DFT results

- Al3 Zn1 Zr2 (R-3m, #166): r²SCAN+rVV10 atomic volume 17 Å³ per atom
- CuInP2Se6 (R-3): r²SCAN+rVV10 atomic volume 24 Å³ per atom
- C1 Sn2 Ti6 (Fm-3m, #225): DFT-r2SCAN atomic volume 16 Å³ per atom
- As3 O7 Ru1 (C222₁, #20): DFT-r2SCAN atomic volume 13 Å³ per atom
- wurtzite ZnS (P63mc): r²SCAN+rVV10 atomic volume 19 Å³ per atom; vs measured: volume = 19.81 Å³/atom (diffraction)
- In5 Se7 Tl1 (P2₁/m, #11): r²SCAN+rVV10 atomic volume 26 Å³ per atom; vs measured: volume = 25.80 Å³/atom (diffraction)
- Be1 Cd1 P4 Sn2 (I-4, #82): DFT-HSE06 atomic volume 22 Å³ per atom
- Hf1 Te5 (Cmcm, #63): vdW-DF3-opt2 atomic volume 33 Å³ per atom; vs measured: volume = 32.95 Å³/atom (diffraction)